Calculated properties

Within r2SCAN, AlBAsSb [Pmm2] (-1% biaxial strain in the (001) plane) is found to have a volume of 20.6 Å³/atom. Within MACE-MPA-0 (machine-learned potential), Mg2In2IBr3Cl2 [Fmmm, #69] is found to have a bulk modulus of 30 GPa. Within SevenNet-l3i5 (machine-learned potential), HfRu4Pt [F-43m, #216] is found to have a lowest optical phonon at the zone centre (negative if imaginary) of -58.10 cm⁻¹. Within BEEF-vdW, Ag2InSnSb2 [R3m, #160] (-1.5% uniaxial strain along [0001]) is found to have a volume of 27.3 Å³/atom. Ti2InN [R3m, #160] (on the lattice of Hf2InN) was studied in PBEsol (remark: without LO-TO splitting), where its top optical phonon equals 514 cm-1. Within PBEsol, NbO-type WN (+1% biaxial strain in the (001) plane) is found to have a volume of 11.6 Å³/atom. Experiment gives unstrained WN (P-6m2) a volume of 10.23 Å³/atom (diffraction). Ag4Zn2Si2Se3S5 [P1, #1] (+1.5% uniaxial strain along [100]) was studied in GW (G0W0 from r2SCAN), where its calculated smallest direct gap equals 2.591 eV. Within r2SCAN+D3(BJ), W3MoS5Se3 [P3m1, #156] (-0.8% uniaxial strain along [11-20]) is found to have a volume of 18.8 Å³/atom. Within r2SCAN, Y3Ga2InN6 [C2/m, #12] is found to have a density of 6.508 g/cm³, a mean distance to the nearest neighbour of 2.190 Å, a lattice constant a of 10.40 Å, a lattice constant b of 4.768 Å, a lattice constant c of 6.530 Å and a β of the conventional cell of 107.5 °. Within PBEsol, Ta2WVC4 [Pmm2, #25] is found to have a lowest optical phonon at the zone centre (negative if imaginary) of 116.8 cm⁻¹, an electron-phonon coupling constant λ of 1.067 and an electrons' mean free path at 300 K of 1.655 nm. AuPd [P-6m2, #187] (on the lattice of PtPd) was studied in r2SCAN, where its mean distance to the nearest neighbour equals 2.738 Å and its mean distance from the Au site to its 12 nearest neighbours equals 2.782 Å. Within r2SCAN, Hg4ZnSSe4 [R3m, #160] is found to have a density of 7.362 g/cm³, a mean distance to the nearest neighbour of 2.571 Å, a lattice constant a of 4.254 Å, a lattice constant c of 52.50 Å and a mean distance from the Hg site to its 4 nearest neighbours of 2.637 Å.